Calculated properties

Q: What does PBE give for cadmium selenite (space group Pnma)?
A: The mean atomic volume is 14 Å³/atom.
Experiment gives it a volume of 13.43 Å³/atom (298 K, diffraction).

Q: What does r2SCAN give for LiPdS (space group Cmme)?
A: The mean atomic volume is 17 Å³/atom.

Q: What does r2SCAN give for AlGaCu2Te4 (space group I-4)?
A: The mean atomic volume is 27 Å³/atom.

Q: What does r2SCAN+U give for Tc2V2O9 (space group Immm)?
A: The mean atomic volume is 14 Å³/atom.

Q: What does r2SCAN give for Hg3Na2O4 (space group C2/m)?
A: The mean atomic volume is 17 Å³/atom.

Q: What does r2SCAN give for Cu3LaO4 (space group Pm-3n)?
A: The mean atomic volume is 12 Å³/atom.

Task: estimate the PBE+U result for CoMg5O6 (space group C2/m).
Answer: mean atomic volume 10 Å³/atom

Q: What does HSE06 give for CoLiNaS2 (space group P3m1)?
A: The mean atomic volume is 18 Å³/atom.